rock-salt magnesium monosulfide [Fm-3m]; DFT (PBE) (remark: without LO-TO splitting); top zone-centre optical mode 226 cm^-1 [experiment: highest zone-centre phonon = 240 cm⁻¹ (infrared spectroscopy)]
SiGe [P63mc], -4.5% biaxial strain in the (0001) plane; DFT-LDA (remark: doubtful: differences from other cells or methods may come from unequal k-meshes, smearings or other settings; without LO-TO splitting); top zone-centre optical mode 536 cm^-1 [experiment: Si0.5Ge0.5 (diamond-type random alloy, Fd-3m): highest zone-centre phonon = 490 cm⁻¹ (film, 300 K, Raman scattering)]
B1 indium mononitride, +0.75% biaxial strain parallel to (001); GFN1-xTB (tight binding) (remark: without LO-TO splitting); top zone-centre optical mode 266 cm^-1 [experiment: InN (F-43m): highest zone-centre phonon = 457 cm⁻¹ (film, Raman scattering)]
LiO4I [I41/a]; DFT (PBE) (remark: without LO-TO splitting); top zone-centre optical mode 808 cm^-1
ScAsSe2Te [R3m]; r2SCAN+rVV10 (remark: without LO-TO splitting); top zone-centre optical mode 269 cm^-1
wurtzite magnesium selenide [P6_3mc]; PET-MAD-S 1.6 (machine-learned potential) (remark: without LO-TO splitting); top zone-centre optical mode 296 cm^-1
Pb4SeS3 [Pm-3m], -1.2% biaxial strain parallel to (001); DFT (PBE) (remark: without LO-TO splitting); top zone-centre optical mode 112 cm^-1
w-boron nitride; PET-OMAD-S+D3(BJ) (machine-learned potential) (remark: without LO-TO splitting); top zone-centre optical mode 1139 cm^-1 [experiment: BN (hexagonal, AA' stacking, P63/mmc): highest zone-centre phonon = 1367 cm⁻¹ (infrared spectroscopy)]